1. Fe2YNaC4 (space group No. 38): DFT-r2SCAN volume 13 Å³ per atom
2. Sc2Ge (space group Pnma): DFT-r2SCAN volume 21 Å³ per atom
3. B2 FeTi: DFT-r2SCAN volume 13 Å³ per atom; vs experimental value: volume 13.18 Å³/atom (diffraction)
4. sodium nickel dioxide (space group No. 33): r2SCAN+U volume 13 Å³ per atom; vs experimental value: NaNiO2 (C2/m): volume 9.98 Å³/atom (diffraction)
5. CaGe2Bi2 (space group No. 194): DFT-r2SCAN volume 30 Å³ per atom
6. Fe2AcGe2 (space group No. 12): DFT-r2SCAN volume 20 Å³ per atom
7. Ga2BeGeN4 (space group No. 20): DFT-r2SCAN volume 11 Å³ per atom
8. BeBiP (space group Pbcm): r2SCAN+rVV10 volume 23 Å³ per atom
9. PtSrSe2 (space group No. 11): DFT-r2SCAN volume 27 Å³ per atom
10. La3BaAs3S (space group No. 156): DFT-r2SCAN volume 31 Å³ per atom
11. Zr3O7 (space group No. 2): r2SCAN+rVV10 volume 12 Å³ per atom
12. SrMnO2(SO4) (space group P-1): r2SCAN+U volume 13 Å³ per atom
13. barium sulphate (space group No. 129): r2SCAN+rVV10 volume 14 Å³ per atom; vs experimental value: BaSO4 (Pnma): volume 14.44 Å³/atom (293 K, diffraction)
14. BaNa4Te3 (space group No. 166): r2SCAN+rVV10 volume 34 Å³ per atom
15. Ga8C (space group No. 12): DFT-r2SCAN volume 18 Å³ per atom
16. Hf2SiN4 (space group No. 74): DFT-r2SCAN volume 12 Å³ per atom
17. yttrium(III) oxide (space group No. 194): DFT-r2SCAN volume 15 Å³ per atom; vs experimental value: Y2O3 (Ia-3): volume 14.90 Å³/atom (295 K, diffraction)
18. MoSc4B4O3 (space group No. 164): DFT-r2SCAN volume 10 Å³ per atom
19. GaLaCa3Sb4 (space group No. 14): DFT-r2SCAN volume 31 Å³ per atom
20. SnSF2 (space group No. 1): r2SCAN+rVV10 volume 20 Å³ per atom
21. Ru2Cu2O5 (space group No. 33): DFT-r2SCAN volume 10 Å³ per atom
22. Nb8Si (space group No. 148): DFT-r2SCAN volume 17 Å³ per atom
23. YAl2N3 (space group Cmc21): DFT-r2SCAN volume 12 Å³ per atom
24. Ga5Ru6Nb (space group No. 65): DFT-r2SCAN volume 14 Å³ per atom